CuAu-ordered Ga0.5Al0.5N, at 4 GPa / HSE06@PBE / calculated electronic band gap: 4.36 eV
Ba6ZrS8 (Fm-3m) / HSE / calculated electronic band gap: 3.17 eV
Na2RuO2Cl4 (I4/mmm) / MACE-MPA-0 (machine-learned potential) / volume per atom: 20.7 Å3/atom
Fr2RhF5 (P4/mmm) / HSE / calculated minimum direct band gap: 2.631 eV / largest local magnetic moment (spin contribution): 0.001 Bohr magnetons
chromium diboride (CrB2) (P6_3/mmc) / OFR2 / D(E) averaged from about 0.4 eV below to about 0.4 eV above E_F: 0.387 states/eV per atom
CaMg2As2 (P-3m1) / GGA-PBEsol / density: 3.452 g/cc / mean nearest-neighbour distance: 2.722 Å / lattice constant a: 4.338 Å / unit cell dimension c: 7.039 Å / average nearest-neighbor distance at the 7-coordinate Mg site: 2.868 Å; vs lab value: density = 3.4 g/cm³ (Al2CaSi2 type, X-ray density), a = 4.34, c = 7.13 Å (CaAl2Si2 type, trigonal, literature diffraction)
Ca2PtGaO6 (R-3) / GGA-PBEsol (remark: without LO-TO splitting) / ω_max(Γ): 721 cm-1
AsGaO2S (P4mm) / MACE-MPA-0 (machine-learned potential) (remark: without LO-TO splitting) / ω_max(Γ): 555 cm-1